Relaxed structures from a DFT study of interstitial Ni in WO3 (P21/c)

They can include metastable forms and reference structures, such as a clean host or a free molecule. Learned potentials proposed many of the starting structures, and made any amorphous part.

A periodic cell (NiO120W40, atomic moments summing to 1.9 μB), relaxed in r2SCAN:
161
Lattice="5.0934 -10.3897 7.7434 -10.3788 -5.1948 -7.7494 5.4774 -10.3897 -7.7316" pbc="T T T"
W -3.66 -14.322 -13.808
O -3.694 -14.65 -11.656
O -1.037 -16.57 -11.559
O -6.326 -11.394 -11.558
W 1.504 -14.27 -9.951
W -3.753 -14.23 -9.954
O 0 -18.432 -9.93
O -2.582 -18.037 -9.926
O -5.276 -13.238 -9.932
O 0.011 -13.23 -9.92
O -2.581 -12.838 -9.933
W -1.07 -22.028 -9.397
O -2.229 -20.639 -9.412
W -1.104 -16.838 -9.403
O -4.801 -15.839 -9.422
O 0.454 -15.841 -9.445
O -2.226 -15.423 -9.417
W -6.385 -11.658 -9.407
W -1.081 -11.635 -9.373
O -4.861 -10.636 -9.431
O 0.446 -10.635 -9.402
O -7.544 -10.264 -9.431
O -2.251 -10.251 -9.392
O 1.482 -19.184 -7.791
O -3.793 -13.974 -7.796
O 1.486 -13.981 -7.797
O -3.799 -8.789 -7.789
O -1.136 -22.45 -7.697
O -1.139 -17.23 -7.697
O -6.429 -12.058 -7.698
O -1.145 -12.054 -7.671
O 4.146 -12.072 -7.709
O -6.419 -6.844 -7.695
W 1.405 -19.473 -6.061
W -3.861 -14.299 -6.075
W 1.439 -14.279 -6.069
O 5.253 -10.259 -6.062
W -3.799 -9.069 -6.059
W 1.47 -9.147 -6.064
O -5.315 -5.026 -6.072
O 2.618 -20.978 -6.026
O -0.041 -20.649 -6.035
O -2.681 -15.768 -6.024
O 2.616 -15.772 -6.034
O 5.246 -15.461 -6.018
O -0.044 -15.436 -6.032
O -2.661 -10.568 -6.016
O 2.635 -10.592 -6.042
O -0.038 -10.256 -6.029
O -5.326 -10.229 -6.019
O -7.941 -5.379 -6.045
O 0.312 -23.244 -5.57
O -2.354 -18.361 -5.574
O 2.917 -18.38 -5.564
O 0.294 -18.039 -5.578
O 2.93 -13.179 -5.56
O 5.599 -12.86 -5.568
O -4.972 -12.833 -5.57
O 0.299 -12.846 -5.56
O -7.634 -7.992 -5.578
O -2.344 -7.963 -5.589
O -4.974 -7.631 -5.576
O 2.951 -23.571 -5.516
W -1.199 -22.115 -5.536
W -1.204 -16.863 -5.534
W 4.04 -16.894 -5.535
O -2.367 -13.165 -5.543
W -6.433 -11.657 -5.55
W -1.207 -11.705 -5.528
W 4.109 -11.731 -5.532
O 2.926 -7.997 -5.545
O 0.32 -7.657 -5.529
W -6.496 -6.533 -5.547
W -1.118 -6.516 -5.546
O 1.4 -19.843 -3.903
O 1.429 -14.673 -3.905
O 6.714 -14.661 -3.908
O -3.885 -14.647 -3.907
O 1.375 -9.515 -3.872
O -3.872 -9.442 -3.909
O -3.908 -4.246 -3.945
O 4.053 -21.723 -3.781
O -1.211 -16.564 -3.805
O 4.03 -16.581 -3.808
O -6.507 -11.384 -3.819
O -1.187 -11.352 -3.784
O 4.085 -11.372 -3.817
O -1.242 -6.183 -3.829
W 1.331 -19.445 -2.197
W 6.626 -19.439 -2.211
O -0.175 -18.41 -2.181
O 5.115 -18.428 -2.2
O 7.807 -18.058 -2.189
O -2.77 -18.034 -2.175
O 2.51 -18.049 -2.166
W -3.992 -14.314 -2.195
W 6.625 -14.252 -2.206
W 1.365 -14.227 -2.215
O -5.447 -13.233 -2.192
O -0.151 -13.225 -2.235
O 5.121 -13.239 -2.216
O -2.768 -12.843 -2.154
O 2.538 -12.84 -2.218
W 1.318 -9.082 -2.174
W -3.959 -9.028 -2.207
O -0.202 -8.072 -2.175
O 2.499 -7.686 -2.188
O -2.789 -7.644 -2.184
W 1.35 -3.837 -2.212
O -0.181 -2.839 -2.211
O -2.787 -2.468 -2.201
O 8.134 -20.647 -1.662
W -1.244 -16.821 -1.652
W 4.01 -16.84 -1.654
O -5.034 -15.846 -1.712
O 5.543 -15.834 -1.693
O -2.423 -15.434 -1.684
W -1.345 -11.686 -1.73
W 4.047 -11.639 -1.667
O -5.01 -10.649 -1.687
O -2.399 -10.235 -1.669
W -1.265 -6.446 -1.667
O 0.252 -5.445 -1.708
O -2.436 -5.051 -1.702
O 0.267 -15.794 -1.627
O 2.852 -15.439 -1.623
O 2.886 -10.25 -1.643
O 0.346 -10.709 -1.483
O -3.971 -13.979 -0.055
O 6.587 -13.979 -0.051
O 1.292 -3.617 -0.055
O 6.585 -19.181 -0.038
O 3.992 -17.259 0.049
O 1.308 -13.731 -0.02
O -1.261 -12.116 0.015
O 3.985 -12.103 0.025
O 1.331 -8.703 -0.032
O -1.328 -6.843 0.041
Ni 0.755 -11.687 0.458
O 2.317 -10.725 1.505
O 2.423 -15.774 1.616
O -0.218 -10.284 1.573
O 7.717 -15.772 1.704
O 5.055 -15.431 1.712
W 1.285 -14.358 1.695
W 6.577 -14.291 1.675
O 5.011 -10.226 1.694
W 1.293 -9.017 1.694
O 2.426 -5.418 1.705
W 1.249 -3.946 1.669
O 0.169 -12.754 2.126
O 2.771 -13.222 2.22
O 5.4 -12.82 2.173
W -1.466 -11.689 2.242
W 3.895 -11.731 2.182
O 2.777 -8.042 2.189
O 0.105 -7.671 2.174
O 6.511 -14.63 3.826
O 1.216 -9.495 3.816
O 3.821 -11.345 3.896
W 3.777 -11.682 6.061

A periodic cell (NiO120W40, charge +1, atomic moments summing to 1 μB), relaxed in r2SCAN with forces of up to 0.16 eV/Å left:
161
Lattice="5.0934 -10.3897 7.7434 -10.3788 -5.1948 -7.7494 5.4774 -10.3897 -7.7316" pbc="T T T"
W -3.623 -14.318 -13.82
O -3.697 -14.608 -11.657
O -1.014 -16.529 -11.572
O -6.3 -11.352 -11.57
O -2.557 -17.999 -9.984
W -3.734 -14.18 -9.956
O 0.03 -18.376 -9.919
W 1.54 -14.186 -9.936
O -5.26 -13.181 -9.924
O 0.025 -13.182 -9.932
O -2.575 -12.788 -9.946
O -7.522 -10.201 -9.466
W -1.048 -21.979 -9.404
O -2.213 -20.591 -9.443
W -1.071 -16.786 -9.409
O -4.844 -15.785 -9.394
O 0.452 -15.776 -9.432
O -2.242 -15.398 -9.438
W -6.34 -11.584 -9.416
W -1.067 -11.573 -9.402
O -4.822 -10.571 -9.438
O -2.221 -10.169 -9.435
O 1.496 -19.123 -7.793
O -3.765 -13.924 -7.806
O 1.514 -13.946 -7.785
O -3.771 -8.733 -7.795
O -1.122 -22.379 -7.696
O -1.15 -17.183 -7.703
O -6.407 -11.983 -7.709
O -1.125 -11.98 -7.697
O 4.155 -12.007 -7.678
O -6.447 -6.826 -7.694
W 1.386 -19.412 -6.07
O 5.223 -15.398 -6.072
W 1.482 -14.306 -6.068
W -3.831 -14.245 -6.086
O -5.328 -10.181 -6.064
W -3.837 -9.121 -6.081
W 1.474 -9.097 -6.073
O -7.96 -5.375 -6.057
O 2.575 -20.932 -6.018
O -0.074 -20.556 -6.047
O -2.684 -15.73 -6.034
O 2.627 -15.743 -6.038
O -0.048 -15.369 -6.034
O -2.643 -10.512 -6.038
O 2.622 -10.533 -6.038
O -0.045 -10.164 -6.019
O 5.232 -10.187 -6.039
O 2.958 -23.545 -5.552
O 0.347 -23.171 -5.573
O -2.321 -18.338 -5.565
O 2.947 -18.349 -5.561
O 0.322 -17.945 -5.589
O -2.345 -13.123 -5.577
O -4.964 -12.778 -5.59
O 0.335 -12.789 -5.557
O 5.612 -12.79 -5.556
W -6.489 -11.703 -5.554
O 2.96 -7.945 -5.567
O -4.954 -7.579 -5.582
O 0.359 -7.522 -5.576
W -1.149 -22.104 -5.543
W 4.115 -16.923 -5.52
W -1.211 -16.827 -5.537
O 2.945 -13.132 -5.538
W -1.142 -11.694 -5.53
W 4.121 -11.7 -5.529
O -7.634 -7.982 -5.525
O -2.338 -7.897 -5.538
W -6.497 -6.574 -5.541
W -1.174 -6.508 -5.549
O 1.41 -19.753 -3.909
O 1.428 -14.66 -3.877
O 6.694 -14.65 -3.936
O -3.901 -14.599 -3.932
O -3.882 -9.393 -3.931
O 1.432 -9.397 -3.905
O -3.866 -4.215 -3.938
O 4.042 -21.71 -3.819
O -1.213 -16.518 -3.814
O 4.055 -16.516 -3.805
O -1.203 -11.356 -3.811
O -6.504 -11.342 -3.838
O 4.082 -11.329 -3.8
O -1.198 -6.083 -3.846
W 1.353 -19.36 -2.201
W 6.669 -19.398 -2.212
O -0.176 -18.372 -2.181
O 5.122 -18.386 -2.199
O -2.771 -17.999 -2.221
O 7.803 -17.99 -2.189
O 2.496 -17.922 -2.173
W -3.933 -14.188 -2.225
W 1.359 -14.202 -2.186
W 6.657 -14.199 -2.242
O -5.459 -13.193 -2.191
O -0.157 -13.207 -2.153
O 5.137 -13.202 -2.244
O -2.764 -12.803 -2.199
O 2.512 -12.799 -2.246
W -3.927 -8.988 -2.225
W 1.347 -8.988 -2.201
O -0.164 -7.983 -2.205
O -2.755 -7.601 -2.215
O 2.531 -7.618 -2.169
W 1.351 -3.806 -2.24
O -0.181 -2.797 -2.183
O -2.773 -2.413 -2.194
O 5.552 -20.978 -1.695
O 8.154 -20.6 -1.687
W -1.256 -16.785 -1.651
W 4.067 -16.826 -1.66
O -5.018 -15.788 -1.687
O 5.571 -15.788 -1.67
O -2.419 -15.397 -1.695
W -1.254 -11.59 -1.657
W 4.032 -11.603 -1.714
O -5.005 -10.59 -1.7
O 0.27 -10.595 -1.681
O -2.414 -10.199 -1.691
W -1.257 -6.39 -1.668
O 0.267 -5.387 -1.683
O -2.431 -5.006 -1.692
O 0.284 -15.797 -1.629
O 2.868 -10.232 -1.623
O 2.963 -15.287 -1.454
O -3.962 -13.948 -0.058
O 6.662 -13.907 -0.075
O 1.313 -3.54 -0.059
O 6.597 -19.139 -0.049
O 4.017 -17.271 0.03
O 1.375 -13.865 0.003
O 3.968 -12.291 -0.04
O 1.302 -8.756 -0.05
O -1.321 -6.816 0.032
O -1.326 -11.993 0.053
Ni 3.414 -14.274 0.435
O 4.94 -15.247 1.486
O 2.452 -15.697 1.579
W 6.606 -14.279 1.64
O 5.035 -10.183 1.63
W 1.23 -3.938 1.645
O 7.676 -15.75 1.703
O -0.278 -15.373 1.658
O 2.438 -10.573 1.656
O -0.245 -10.196 1.701
W 1.271 -9.137 1.663
O 2.423 -5.352 1.669
W 1.106 -14.246 1.768
O 2.847 -13.193 2.108
O 0.133 -12.762 2.194
O 5.47 -12.744 2.16
W 3.975 -11.671 2.204
W -1.482 -11.627 2.189
O 2.757 -7.955 2.173
O 0.138 -7.602 2.188
O 6.447 -14.607 3.795
O 1.242 -9.424 3.815
O 3.88 -11.339 3.911
W 3.854 -11.608 6.093

A periodic cell (NiO120W40, charge +3, atomic moments summing to 1 μB), relaxed in r2SCAN:
161
Lattice="5.0934 -10.3897 7.7434 -10.3788 -5.1948 -7.7494 5.4774 -10.3897 -7.7316" pbc="T T T"
W -3.598 -14.413 -13.832
O -3.636 -14.591 -11.659
O -0.989 -16.583 -11.568
O -6.228 -11.35 -11.569
W -3.692 -14.19 -9.952
W 1.6 -14.227 -9.951
O 0.023 -18.416 -9.923
O -2.557 -18.026 -9.94
O -5.227 -13.198 -9.927
O 0.079 -13.197 -9.9
O -2.516 -12.809 -9.884
O -2.202 -20.638 -9.45
W -0.987 -22.056 -9.403
W -1.029 -16.806 -9.4
O -4.815 -15.79 -9.449
O 0.483 -15.807 -9.431
O -2.217 -15.431 -9.433
W -6.286 -11.589 -9.401
W -0.997 -11.602 -9.385
O -4.769 -10.592 -9.403
O -7.466 -10.221 -9.443
O -2.167 -10.225 -9.41
O 1.55 -19.116 -7.786
O -3.728 -13.951 -7.771
O 1.524 -13.966 -7.784
O -3.699 -8.719 -7.778
O -1.071 -22.422 -7.691
O -1.089 -17.21 -7.691
O -6.363 -12.021 -7.702
O 4.217 -12.009 -7.701
O -6.359 -6.827 -7.699
O -1.007 -11.955 -7.627
O 2.631 -20.955 -6.053
W 1.549 -19.439 -6.073
O 2.64 -15.798 -6.105
O 5.233 -15.364 -6.082
W -3.84 -14.381 -6.073
W 1.504 -14.398 -6.085
O -2.666 -10.616 -6.129
O 2.631 -10.574 -6.122
O -5.327 -10.173 -6.084
W -3.784 -9.2 -6.089
W 1.673 -9.059 -6.106
O -7.923 -5.402 -6.065
O -5.344 -4.98 -6.059
O -0.014 -20.535 -6.04
O -2.635 -15.749 -6.046
O -0.046 -15.37 -6.037
O 5.234 -10.174 -6.047
O -0.09 -10.014 -5.937
O 0.423 -23.166 -5.557
O -2.297 -18.362 -5.587
O 3.023 -18.36 -5.585
O 0.395 -17.964 -5.555
W 4.229 -16.919 -5.552
O 2.997 -13.18 -5.581
O -4.871 -12.778 -5.559
O 5.687 -12.787 -5.561
W -1.12 -11.792 -5.593
W 4.17 -11.796 -5.553
O -7.557 -8.002 -5.581
O 3.011 -7.927 -5.583
O -4.845 -7.568 -5.551
W -1.279 -6.434 -5.578
O 3.005 -23.563 -5.541
W -0.987 -22.049 -5.542
W -1.143 -16.939 -5.541
O -2.261 -13.149 -5.455
O 0.401 -12.751 -5.52
W -6.404 -11.781 -5.55
W -6.383 -6.611 -5.536
O -2.186 -8.105 -5.405
O 0.326 -7.708 -5.304
Ni -0.503 -9.111 -4.356
O 1.462 -19.813 -3.91
O 4.106 -16.54 -3.851
O -3.85 -14.629 -3.935
O 1.459 -14.615 -3.935
O 6.729 -14.643 -3.929
O -1.144 -10.963 -3.914
O -3.879 -9.477 -3.936
O 1.47 -9.528 -3.897
O -1.282 -6.051 -3.876
O -3.849 -4.223 -3.937
O 4.09 -21.747 -3.809
O -1.2 -16.574 -3.831
O -6.458 -11.373 -3.845
O 4.089 -11.386 -3.843
O -0.24 -8.131 -2.537
W 6.671 -19.384 -2.259
O -0.148 -13.149 -2.276
O -2.717 -12.802 -2.273
O -2.765 -7.635 -2.265
W 1.404 -19.394 -2.206
O -0.116 -18.389 -2.183
O 5.159 -18.386 -2.217
O -2.728 -18.023 -2.192
O 2.571 -18.007 -2.211
O 7.848 -18.015 -2.211
W 6.752 -14.28 -2.216
W -3.855 -14.217 -2.23
W 1.355 -14.19 -2.235
O -5.406 -13.209 -2.183
O 5.154 -13.234 -2.176
O 2.538 -12.814 -2.181
W -3.924 -9.018 -2.243
O 2.53 -7.604 -2.197
W 1.382 -3.831 -2.238
O -0.126 -2.826 -2.205
O -2.71 -2.46 -2.191
W 1.521 -9.081 -2.141
O 0.322 -5.471 -1.772
O 5.598 -20.982 -1.704
O 8.175 -20.615 -1.7
W -1.223 -16.823 -1.665
O -4.989 -15.796 -1.729
O 0.273 -15.775 -1.712
O 5.564 -15.801 -1.681
O -2.393 -15.415 -1.698
O 2.875 -15.418 -1.668
W 4.154 -11.727 -1.699
O -5.003 -10.603 -1.667
O -2.426 -10.219 -1.671
O 2.898 -10.226 -1.731
W -1.2 -6.475 -1.739
O -2.382 -5.088 -1.689
W 4.045 -16.797 -1.646
W -1.235 -11.588 -1.648
O 0.273 -10.59 -1.638
O 6.64 -19.093 -0.064
O -3.914 -13.973 -0.059
O 1.281 -13.942 -0.059
O 1.293 -8.737 -0.095
O 1.347 -3.596 -0.072
O 6.628 -13.996 -0.045
O -1.306 -12.039 0.04
O 4.018 -12.034 0.021
O -1.206 -6.91 -0.037
O 4.003 -17.256 0.06
O 2.446 -10.584 1.617
W 1.296 -9.198 1.631
W 1.322 -3.979 1.634
O 2.385 -15.811 1.654
O 7.787 -15.771 1.669
O 5.112 -15.499 1.686
W 6.63 -14.394 1.661
W 1.172 -14.255 1.66
O -0.237 -10.173 1.673
O 5.048 -10.202 1.664
O 2.444 -5.391 1.667
O 2.8 -13.216 2.141
O 2.811 -7.982 2.148
O 5.468 -12.828 2.158
O 0.193 -12.741 2.158
W 3.965 -11.82 2.18
W -1.411 -11.72 2.209
O 0.218 -7.581 2.177
O 6.555 -14.622 3.794
O 1.26 -9.421 3.769
O 3.889 -11.396 3.88
W 3.874 -11.599 6.064

A periodic cell (NiO120W40, charge +2, atomic moments summing to 2 μB), relaxed in r2SCAN:
161
Lattice="5.0934 -10.3897 7.7434 -10.3788 -5.1948 -7.7494 5.4774 -10.3897 -7.7316" pbc="T T T"
W -3.691 -14.349 -13.838
O -3.726 -14.584 -11.669
O -1.033 -16.528 -11.576
O -6.315 -11.336 -11.564
W -3.724 -14.193 -9.96
W 1.48 -14.21 -9.952
O 0.006 -18.366 -9.922
O -2.599 -17.979 -9.931
O -5.278 -13.179 -9.902
O 0.007 -13.166 -9.91
O -2.595 -12.785 -9.948
W -1.095 -21.959 -9.399
O -2.253 -20.566 -9.403
W -1.093 -16.807 -9.409
O -4.845 -15.767 -9.409
O 0.435 -15.771 -9.424
O -2.246 -15.386 -9.447
W -6.306 -11.621 -9.402
W -1.094 -11.553 -9.397
O -4.838 -10.57 -9.422
O -2.251 -10.172 -9.445
O -7.486 -10.134 -9.428
O 1.505 -19.134 -7.791
O -3.762 -13.913 -7.786
O 1.519 -13.918 -7.788
O -3.799 -8.739 -7.8
O -1.14 -22.383 -7.698
O -1.149 -17.196 -7.703
O -6.4 -11.99 -7.692
O -1.173 -11.982 -7.694
O 4.117 -12.036 -7.658
O -6.484 -6.837 -7.727
O -0.078 -20.542 -6.064
W 1.432 -19.54 -6.083
O -2.666 -15.74 -6.068
O 5.21 -15.357 -6.073
O -0.074 -15.348 -6.097
W -3.841 -14.352 -6.091
W 1.417 -14.319 -6.082
O -5.361 -10.172 -6.057
O 5.188 -10.168 -6.053
W 1.428 -9.152 -6.07
W -3.857 -9.143 -6.091
O -7.99 -5.337 -6.066
O 2.62 -20.917 -6.039
O 2.605 -15.722 -6.03
O -2.683 -10.535 -6.049
O 2.608 -10.534 -6.02
O -0.084 -10.162 -6.044
O 2.93 -23.535 -5.569
O 0.332 -23.143 -5.587
O 0.375 -17.93 -5.574
O 0.334 -12.752 -5.575
O -2.347 -7.935 -5.551
O -4.954 -7.559 -5.588
O 0.341 -7.554 -5.564
W -1.194 -22.123 -5.534
O -2.311 -18.332 -5.507
O 2.959 -18.326 -5.532
W -1.157 -16.939 -5.533
W 4.069 -16.907 -5.518
O -2.353 -13.145 -5.492
O 2.933 -13.135 -5.503
O -4.932 -12.782 -5.505
O 5.622 -12.762 -5.543
W -6.445 -11.757 -5.518
W 4.104 -11.759 -5.484
W -1.196 -11.745 -5.523
O -7.64 -7.948 -5.544
O 2.929 -7.922 -5.546
W -6.479 -6.562 -5.55
W -1.178 -6.548 -5.522
O 1.38 -19.761 -3.918
O -3.916 -14.854 -3.869
O 1.369 -14.584 -3.912
O 6.666 -14.596 -3.901
O -3.905 -9.384 -3.928
O 1.401 -9.375 -3.893
O -3.931 -4.199 -3.93
O 4.062 -21.75 -3.823
O -1.197 -16.483 -3.835
O 4.07 -16.512 -3.811
O -6.524 -11.331 -3.817
O -1.21 -11.326 -3.818
O 4.068 -11.332 -3.778
O -1.221 -6.148 -3.81
Ni -4.462 -16.886 -3.459
O -2.887 -17.854 -2.373
O -2.814 -12.786 -2.277
O -0.136 -2.755 -2.291
W 6.601 -19.355 -2.187
W 1.32 -19.336 -2.216
O -0.231 -18.38 -2.196
O 5.086 -18.361 -2.174
O 2.481 -17.952 -2.186
O 7.78 -17.979 -2.169
W -3.949 -14.159 -2.176
W 1.325 -14.169 -2.207
W 6.606 -14.181 -2.199
O -5.478 -13.188 -2.212
O -0.208 -13.176 -2.183
O 5.088 -13.173 -2.173
O 2.488 -12.776 -2.17
W -3.953 -8.999 -2.219
W 1.348 -8.959 -2.19
O -0.173 -7.968 -2.154
O -2.781 -7.596 -2.189
O 2.499 -7.555 -2.16
W 1.395 -3.897 -2.194
O -2.771 -2.415 -2.208
O 5.535 -20.965 -1.669
W -1.291 -16.764 -1.676
O -5.015 -15.876 -1.746
O 0.237 -15.776 -1.669
O 5.538 -15.763 -1.654
O 2.845 -15.37 -1.685
O -2.423 -15.345 -1.655
W -1.25 -11.566 -1.674
O -5.039 -10.576 -1.696
O 0.254 -10.565 -1.657
O -2.444 -10.198 -1.713
W -1.308 -6.392 -1.661
O 0.232 -5.353 -1.674
O -2.453 -4.996 -1.693
O 8.138 -20.582 -1.635
W 4.006 -16.753 -1.643
W 4.02 -11.576 -1.644
O 2.855 -10.189 -1.646
O -4.025 -13.967 -0.098
O 1.305 -13.937 -0.053
O 1.321 -3.518 -0.06
O 6.581 -19.14 -0.038
O 6.549 -13.872 -0.009
O -1.363 -12 0.025
O 1.32 -8.742 -0.023
O -1.345 -6.789 0.046
O 3.946 -17.166 0.06
O 3.995 -12.024 0.082
O -0.296 -15.365 1.636
W 1.212 -14.363 1.647
O 5.028 -10.162 1.642
W 1.248 -3.962 1.645
O 2.4 -15.733 1.701
O 7.697 -15.697 1.679
O 4.995 -15.313 1.716
W 6.511 -14.31 1.69
O 2.419 -10.543 1.742
O -0.255 -10.171 1.676
W 1.189 -9.083 1.69
O 2.418 -5.346 1.683
W 3.833 -11.711 2.141
O 2.775 -13.155 2.196
O 0.158 -12.758 2.16
W -1.38 -11.765 2.2
O 2.765 -7.95 2.198
O 0.158 -7.546 2.171
O 5.532 -12.675 2.395
O 6.528 -14.688 3.848
O 1.196 -9.39 3.839
O 3.921 -11.286 3.895
W 3.724 -11.633 6.121

A periodic cell (NiO120W40, charge +2, atomic moments summing to 2 μB), relaxed in r2SCAN with forces of up to 0.15 eV/Å left:
161
Lattice="5.0934 -10.3897 7.7434 -10.3788 -5.1948 -7.7494 5.4774 -10.3897 -7.7316" pbc="T T T"
W -3.663 -14.356 -13.806
O -3.699 -14.585 -11.655
O -1.012 -16.57 -11.551
O -6.288 -11.356 -11.558
O 0.008 -13.196 -9.958
O -2.567 -12.768 -9.968
O 0.013 -18.393 -9.887
O -2.597 -18.002 -9.923
W -3.726 -14.175 -9.949
W 1.564 -14.216 -9.949
O -5.258 -13.186 -9.897
O -2.138 -10.156 -9.514
W -1.066 -21.96 -9.387
O -2.234 -20.585 -9.432
W -1.076 -16.79 -9.389
O -4.826 -15.783 -9.439
O 0.445 -15.788 -9.426
O -2.231 -15.391 -9.432
W -6.432 -11.662 -9.409
W -1.012 -11.645 -9.395
O -4.832 -10.624 -9.389
O 0.496 -10.634 -9.419
O -7.512 -10.203 -9.447
O 1.546 -19.081 -7.752
O -3.742 -13.951 -7.789
O 1.504 -13.992 -7.785
O -3.74 -8.766 -7.805
O -1.151 -22.383 -7.685
O -1.129 -17.195 -7.68
O -6.463 -12.023 -7.699
O -1.154 -12.002 -7.696
O 4.147 -11.993 -7.692
O -6.441 -6.794 -7.703
O 2.608 -20.95 -6.098
O -0.057 -20.548 -6.05
W 1.451 -19.547 -6.065
O 5.212 -15.377 -6.061
W -3.825 -14.364 -6.081
W 1.443 -14.385 -6.073
O 2.614 -10.555 -6.072
O -5.348 -10.177 -6.085
O -0.071 -10.183 -6.071
W -3.836 -9.168 -6.066
W 1.445 -9.172 -6.11
O 2.592 -15.822 -6.028
O -2.657 -15.749 -6.025
O -0.072 -15.382 -6.044
O -2.667 -10.549 -6.014
O 5.215 -10.176 -6.047
O -7.946 -5.335 -6.04
O -5.353 -4.978 -6.045
O 0.363 -23.146 -5.563
O -2.314 -18.364 -5.555
O 2.962 -13.185 -5.565
O -4.915 -12.763 -5.576
O 0.363 -12.782 -5.578
O 5.635 -12.776 -5.566
O -7.627 -7.949 -5.555
O -4.933 -7.581 -5.592
O 0.363 -7.588 -5.56
O 2.967 -23.513 -5.474
W -1.169 -22.155 -5.524
O 0.393 -17.955 -5.519
W -1.158 -16.977 -5.514
W 4.154 -16.927 -5.524
O -2.319 -13.145 -5.527
W -6.435 -11.768 -5.515
W -1.149 -11.765 -5.505
W 4.116 -11.782 -5.53
O -2.338 -7.957 -5.54
O 2.954 -7.964 -5.547
W -6.449 -6.558 -5.532
W -1.151 -6.581 -5.528
O 3.053 -18.473 -5.307
O 4.087 -21.447 -3.9
O 1.435 -19.876 -3.854
O -3.9 -14.578 -3.907
O 1.4 -14.603 -3.908
O 6.668 -14.609 -3.913
O -3.915 -9.408 -3.915
O 1.379 -9.438 -3.923
O -3.862 -4.221 -3.924
O -1.227 -16.561 -3.805
O 4.103 -16.496 -3.827
O -1.18 -11.355 -3.798
O 4.06 -11.379 -3.822
O -6.467 -11.342 -3.81
O -1.195 -6.163 -3.824
Ni 3.498 -19.48 -3.461
O 5.01 -18.521 -2.369
O 2.52 -18.055 -2.294
W 6.686 -19.417 -2.231
O -0.222 -18.402 -2.173
O -2.799 -17.982 -2.198
O 7.749 -17.97 -2.189
W -3.972 -14.163 -2.205
W 1.339 -14.191 -2.2
W 6.622 -14.201 -2.204
O -5.507 -13.192 -2.175
O -0.19 -13.196 -2.17
O 5.094 -13.212 -2.165
O -2.802 -12.772 -2.182
O 2.51 -12.819 -2.166
W -3.943 -8.989 -2.207
W 1.33 -9.048 -2.218
O -0.167 -8.005 -2.176
O -2.767 -7.611 -2.209
O 2.512 -7.616 -2.217
W 1.35 -3.808 -2.204
O -0.194 -2.816 -2.161
O -2.789 -2.409 -2.183
W 1.204 -19.454 -2.1
O 8.161 -20.583 -1.715
W 4.011 -16.814 -1.67
W -1.307 -16.739 -1.659
O -5.019 -15.784 -1.679
O 0.245 -15.796 -1.686
O 5.551 -15.847 -1.695
O -2.44 -15.353 -1.673
O 2.845 -15.447 -1.666
W -1.276 -11.601 -1.654
W 4.043 -11.596 -1.66
O 0.258 -10.596 -1.654
O -2.421 -10.203 -1.677
O 2.859 -10.212 -1.707
O 0.259 -5.408 -1.651
O -2.424 -5.022 -1.698
O -5.015 -10.584 -1.643
W -1.253 -6.42 -1.649
O 6.567 -19.136 -0.076
O 1.373 -8.722 -0.069
O 3.972 -17.271 0.024
O 1.297 -13.952 -0.044
O 6.599 -13.979 -0.049
O -3.97 -13.928 -0.036
O 3.983 -11.997 0.049
O 1.329 -3.572 -0.046
O -1.33 -12.018 0.065
O -1.363 -6.855 0.056
O -0.239 -10.153 1.599
W 1.281 -9.166 1.627
O 2.432 -15.754 1.667
O 7.715 -15.748 1.716
O 5.021 -15.389 1.665
W 1.27 -14.373 1.661
W 6.531 -14.37 1.66
O 2.447 -10.553 1.67
O 5.041 -10.176 1.69
O 2.43 -5.359 1.706
W 1.277 -3.968 1.664
O 2.77 -13.154 2.184
O 0.159 -12.758 2.209
O 5.465 -12.779 2.173
W -1.35 -11.756 2.154
W 3.941 -11.768 2.205
O 2.776 -7.952 2.223
O 0.178 -7.572 2.18
O 6.471 -14.61 3.835
O 1.25 -9.442 3.797
O 3.897 -11.367 3.916
W 3.856 -11.614 6.074

A periodic cell (NiO48W16, charge +2, atomic moments summing to 1.9 μB), relaxed in r2SCAN with forces of up to 0.27 eV/Å left:
65
Lattice="0 -10.3897 0 10.5708 0 0.0118 5.0934 -5.1948 7.7434" pbc="T T T"
O 9.179 -6.872 0.106
O 3.934 -6.773 0.06
O 3.936 -1.637 0.054
O 9.22 -1.56 0.091
O 5.039 -10.186 1.633
O 2.436 -10.572 1.683
O 10.326 -10.179 1.715
W 1.266 -9.189 1.673
W 6.458 -9.08 1.706
O 5.048 -4.984 1.703
O 10.302 -5.003 1.668
W 6.574 -4.012 1.676
W 1.144 -3.916 1.687
O 7.734 -5.401 1.759
O 2.413 -5.342 1.765
O 7.708 -10.524 1.878
O 5.449 -7.548 2.137
O 5.489 -2.385 2.139
O 10.757 -2.376 2.123
W 3.938 -1.452 2.12
W 9.122 -11.704 2.238
O 10.768 -7.558 2.187
W 3.838 -6.497 2.225
O 2.793 -2.813 2.229
O 8.082 -2.793 2.225
O 2.807 -7.995 2.259
O 8.064 -7.99 2.349
W 9.218 -6.621 2.295
O 3.914 -11.301 3.844
O 11.767 -9.38 3.849
O 6.252 -9.373 3.933
O 3.911 -6.157 3.945
O 6.501 -4.197 3.865
O 11.737 -4.218 3.853
O 9.243 -11.416 3.969
O 9.252 -6.139 3.99
Ni 4.261 -9.557 4.571
O 7.601 -7.547 5.521
O 4.887 -13.229 5.619
O 7.585 -12.757 5.568
O 12.846 -12.759 5.55
W 11.75 -8.981 5.565
O 4.848 -8.037 5.623
O 10.167 -8.032 5.628
O 12.854 -7.555 5.573
W 11.829 -3.895 5.57
W 6.519 -3.813 5.572
O 10.194 -13.289 5.683
W 6.662 -9.041 5.681
O 13.324 -10.176 5.897
O 5.281 -10.594 6.046
O 8.012 -10.192 5.96
O 13.284 -4.984 6.007
W 14.396 -11.764 6.147
W 9.268 -11.735 6.085
O 10.685 -10.635 6.097
W 9.186 -6.396 6.088
W 14.494 -6.445 6.117
O 5.395 -5.416 6.101
O 10.701 -5.425 6.15
O 8.002 -4.989 6.054
O 6.429 -13.957 7.706
O 11.784 -13.958 7.741
O 6.432 -8.775 7.675
O 11.756 -8.829 7.7
